tetragonal AgAuPd (space group I4mm); HSE06 hybrid DFT; DOS near E_F (about ±0.2 eV): 0.293 states/eV per atom; Fermi velocity averaged over the Fermi surface: 10.07 10⁵ m/s
tetragonal GaCoSr (space group P4/nmm); HISS; calculated band gap: 0.0 eV
K2PdSe2 (space group Cmc21), on the lattice of K2PdS2; HSE06 hybrid DFT; calculated lowest direct bandgap: 2.443 eV
hexagonal zinc telluride (space group P6422); r2SCAN meta-GGA; cell volume per atom: 26 A^3/atom [observed: ZnTe (F-43m): volume = 28.22 Å³/atom (diffraction)]
tetragonal Ag2Sc3Mg (space group P4/mmm); DFT (PBEsol); formation energy per atom: -0.2 eV/atom
Cs2Hg3Hf2S8 (space group P-1); HSE06 hybrid DFT; calculated band gap: 3.1 eV
A15 IrMo3, uniaxial strain ∥ [111]: +1%; HSE12; calculated band gap: 0.0 eV [observed: unstrained IrMo3 (Pm-3n): band gap = 0 eV (a metal, no gap)]
trigonal MgSnTe2 (space group P3m1); r2SCAN meta-GGA (remark: doubtful: it includes the strain energy of another functional's geometry); formation energy per atom: -0.5 eV/atom
trigonal ZnCd2Mg3S6 (space group P3m1); HSE06 hybrid DFT; calculated band gap: 2.8 eV
cubic MgCa (space group Pm-3m); r2SCAN+rVV10; DOS near E_F (about ±0.2 eV): 0.812 states/eV per atom; Fermi velocity averaged over the Fermi surface: 6.328 10⁵ m/s; orientationally averaged unscreened plasma frequency: 6.059 eV; ρ × λ (directional average): 10.59 10⁻¹⁶ Ω m²
orthorhombic Bi4YLa3 (space group Cmmm), +2.25% shear deformation between [100] and [001]; vdW-DF-cx; DOS near E_F (about ±0.2 eV): 0.146 states/eV per atom; strain energy: 3.456 meV per atom; shear stress: 1.408 GPa
tetragonal AgPdMg4 (space group P4/mmm); N12; C33: 67.88 GPa; C44: 59.09 GPa; ν (Hill average): 0.293; v_L (polycrystal): 4.673 km s⁻¹; isotropic aggregate V_S: 2.527 km s⁻¹; Debye temperature from elastic constants: 318.9 K
orthorhombic Zn3HgTe4 (space group Amm2); DD-RSH-CAM; calculated lowest direct bandgap: 1.597 eV
CdCuOS (space group P4/nmm), +0.75% biaxial strain in the (100) plane; HSE06 hybrid DFT; lowest zone-centre optic mode frequency (negative when imaginary): -100.4 cm-1
rhombohedral Hg3Sn2Se2Te3 (space group R3m); PET-OMat-S (machine-learned potential); lowest zone-centre optic mode frequency (negative when imaginary): -39.09 cm-1
dhcp palladium, uniaxial strain ∥ [11-20]: -0.8%; HSE12s (remark: without LO-TO splitting); highest Γ-point phonon frequency: 217 cm-1
monoclinic TlGaMgSe2Te2 (space group C2), +1.5% shear deformation between [001] and [010]; DFT (PBEsol); strain energy: 0.375 meV per atom; shear stress: 0.269 GPa
tetragonal CuCaO2 (space group P4/mmm), +1% isotropic strain within the (100) plane; r2SCAN meta-GGA; DOS near E_F (about ±0.2 eV): 0.173 states/eV per atom; Fermi velocity averaged over the Fermi surface: 6.819 10⁵ m/s; strain energy: 1.699 meV per atom; mean in-plane stress σ_∥ (positive = tensile): 2.276 GPa
MnAu2Ga (space group Fm-3m), -1.2% uniaxial strain along [110]; MACE-MPA-0 (machine-learned potential); lowest zone-centre optic mode frequency (negative when imaginary): 71.42 cm-1
Cr3Si-type PtTa3; MS0; cell volume per atom: 17 A^3/atom
rhombohedral lutetium(III) selenide (space group R-3c); HSE06 hybrid DFT; formation energy per atom: -2.0 eV/atom
rhombohedral InY2P (space group R-3m); DFT-LDA (remark: doubtful: the average over energy may be far from the value at the Fermi level itself, and can even change the other way); DOS near E_F (about ±0.2 eV): 0.512 states/eV per atom
hexagonal ZnPd5 (space group P-62m); HSE06 hybrid DFT (remark: doubtful: it includes the strain energy of another functional's geometry); formation energy per atom: -0.3 eV/atom
CaNb2Ir2 (space group I4/mmm); DFT (PBEsol); basal-plane ρλ: 17.87 10⁻¹⁶ Ω m²; out-of-plane (c-axis) ρλ product: 15.76 10⁻¹⁶ Ω m²; ν (Hill average): 0.349; v_L (polycrystal): 4.803 km s⁻¹; isotropic aggregate V_S: 2.312 km s⁻¹; Debye temperature from elastic constants: 284.1 K
Ba2CoGa (space group R3m), +0.5% uniaxial strain along [11-20]; PET-OMat-S (machine-learned potential) (remark: without LO-TO splitting); highest Γ-point phonon frequency: 177 cm-1
NiAs-type SnIr, under 1.5 GPa pressure; DFT (PBEsol); cell volume per atom: 19 A^3/atom [observed: SnIr (P63/mmc) at ambient pressure: volume = 19.05 Å³/atom (diffraction)]
corundum-type V2O3 (space group R-3c), +2.4% uniaxial strain along [0001], other dimensions held; r2SCAN+rVV10; DOS near E_F (about ±0.2 eV): 0.484 states/eV per atom; spin polarization P close to the Fermi level: 100 %; maximum local spin moment: 1.670 μ_B [observed: unstrained V2O3 (R-3c): ordered moment = 1.2 μB (for V)]
tetragonal Al4P3As (space group P-4m2), uniaxial strain ∥ [100]: -0.8%; DFT (PBEsol); strain energy: 0.514 meV per atom; stress along the uniaxial loading direction (positive for tension): -0.957 GPa
rhombohedral AlAg2Sr (space group R-3m); MS-PBEl; DOS near E_F (about ±0.2 eV): 0.473 states/eV per atom; Fermi velocity averaged over the Fermi surface: 7.530 10⁵ m/s
YP2 (space group P6/mmm); HSE06 hybrid DFT; cell volume per atom: 18 A^3/atom
tetragonal Hg4BeSe5 (space group I-4), +2% isotropic strain within the (001) plane; r2SCAN meta-GGA (remark: without LO-TO splitting); highest Γ-point phonon frequency: 425 cm-1
tetragonal cadmium indium selenide (space group I-42m); DFT (PBEsol) (remark: doubtful); average high-frequency dielectric constant: 8.314; static refractive index n(0) averaged over directions: 2.883